Simulation summary

tetragonal B4FeNiTa4 in P4/mnc | r2SCAN with spin-orbit coupling in second variation | orbital moment mL of the most magnetic atom calculated with r²SCAN 0.085 μB
Na2LiBe3As3 in P-6m2 | HSE06 | calculated VBM–CBM gap 1.2 eV
RhPd4Pt3 in R-3m | PBE | density 15.19 g/cm^3 | E_coh 4.66 eV per atom | N(EF) 1.98 per eV per atom
wüstite (iron monoxide) | r2SCAN | formation enthalpy -1.2 eV per atom [lab value: formation enthalpy = -272 kJ/mol (powder, tabulated thermochemical value)]
cubic Mn2PdRu in Fm-3m | r2SCAN | formation enthalpy -0.2 eV per atom
Ba3GaSb3 in Pnma | r2SCAN+rVV10 | density 5.25 g/cm^3 | energy above the lowest-energy combination of other phases -30 meV per atom | E_coh 3.71 eV per atom [lab value: density = 5.28 g/cm³ (orthorhombic, calculated from X-ray cell)]
tetragonal AsCsMn in P4/nmm | r2SCAN | net spin moment 0.0 μB per atom
orthorhombic EuIO2Sb in Cmcm | r2SCAN+U, with Eu²⁺ and U = 5 eV | energy position of the first unoccupied 4f state from r²SCAN+U 11.2 eV | position of the highest occupied 4f level (r2SCAN+U) 0.6 eV
tetragonal Ag2CsI3 in P-4m2 | r2SCAN+rVV10 | cell volume per atom 38 Å^3/atom [lab value: Ag2CsI3 (Pnma): volume = 39.52 Å³/atom (diffraction)]
Mn2AlReO6 in P21/c | r2SCAN | max. atomic moment 4.06 μB | spontaneous magnetization 0.00 T | energy change from FM to the most stable non-FM ordering -72.3 meV per magnetic atom
hexagonal Ca7Ru3 in P6_3mc | PBEsol | cell volume per atom 26 Å^3/atom
Cs4Au3F13 in C2/m | r2SCAN | calculated direct band gap 2.54 eV
tetragonal AgGa2NaO4 in I-4 | r2SCAN+rVV10 | density 5.31 g/cm^3 | energy above the lowest-energy combination of other phases 65 meV per atom | E_coh 4.44 eV per atom
Ba3ZnMn2S6 in C2 | a learned potential, on a structure that the potential relaxed and DFT didn't | equilibrium volume V0 from ML force field relaxation only (no DFT relaxation) 27.77 Å^3/atom | MLIP formation energy (MLIP-relaxed structure, no DFT relaxation) -1.719 eV per atom | MLIP energy above competing phases (MLIP-relaxed structure, no DFT relaxation) 81 meV per atom
orthorhombic B6Lu2Ni3 in Cmmm | PBE | net spin moment 0.0 μB per atom
tetragonal MnO4Ru in I4_1md | r2SCAN | energy of the lowest non-altermagnetic order relative to the lowest altermagnetic order 10.7 meV per magnetic atom | mean altermagnetic band splitting 0.147 eV | largest altermagnetic splitting between spin-up and spin-down bands 0.68 eV | degree of spin polarisation of a current flowing in the best direction 17 %